Computed values

Compound  Symmetry  Case  Method  Remark  Result  observed
tetragonal Al2Ga2InP5  #119  ε_biax = -1.5% in the (001) plane  DFT (PBEsol)  -  lowest zone-centre optic mode frequency (negative when imaginary) 67.43 cm⁻¹  -
9R-ZnS  R3m  -  Stillinger-Weber (force field)  -  bulk modulus B0 79 GPa  ZnS (β, F-43m): bulk modulus = 76.6 GPa
rhombohedral GaBN2  #160  -  DFT (PBEsol)  -  bulk modulus B0 246 GPa  -
hexagonal Cu2Fe3Ho  #191  -  PBEsol+SOC  -  DOS within ~0.2 eV of EF 1.747 states/eV per atom; max. atomic spin moment ms 3.413 Bohr magnetons; highest atom-resolved orbital moment mL in absolute value 3.989 Bohr magnetons  -
monoclinic NiPd2Ti5Si8  #6  (001) in-plane biaxial strain of +2%, no out-of-plane cell relaxation  PET-OMat-S (machine-learned potential)  -  energy difference ΔE with respect to the unstrained lattice 10.69 meV per atom; average of the two in-plane principal stresses (tension taken as positive) 5.533 GPa  -
trigonal Ta4V2C3N3  #156  at the lattice parameters of V2W4C3N3  DFT (PBEsol)  -  bulk modulus B0 403 GPa  -
orthorhombic NbBiO4  #36  -  DFT (PBEsol)  -  direction-averaged hole mass mh (harmonic mean) 1.442 mₑ  -
orthorhombic PdCaS2O  #63  -  r2SCAN meta-GGA  -  DOS within ~0.2 eV of EF 0.432 states/eV per atom  -
trigonal TiZr2Se3Te3  #156  P = 3 GPa  r²SCAN+D3(BJ)  -  DOS within ~0.2 eV of EF 0.266 states/eV per atom  -
monoclinic Al7Ni2Nb2Ta  #8  -3% uniaxial strain parallel to [010]  optB86b-vdW  -  calculated band-gap energy 0.00 eV  -
orthorhombic Sn2GaAu2  #36  -2.4% uniaxial strain parallel to [010]  r2SCAN meta-GGA  -  calculated band-gap energy 0.00 eV  -
Cu2CdSnSeTe3  Aem2  -  DFT (PBEsol)  -  E_form -0.21 eV atom⁻¹  -
trigonal Mg2GeO4  #164  -  SevenNet-l3i5+D3(BJ) (machine-learned potential)  without LO-TO splitting  highest Γ-point phonon frequency 769 cm⁻¹  Mg2GeO4 (Fd-3m): highest zone-centre phonon = 777 cm⁻¹ (powder, Raman)
orthorhombic AlHf7C2N2  #25  -  MACE-MPA-0 (machine-learned potential)  -  atomic volume 15.3 Å³/atom  -
monoclinic Sn2GeSe3  #15  -  DFT (PBEsol)  -  atomic volume 24.7 Å³/atom  -
tetragonal NiNa2Cl5  #107  -  DFT (PBEsol)  doubtful: it relaxed to a cell whose proportions differ from the given one's by over 8%  atomic volume 23.3 Å³/atom  -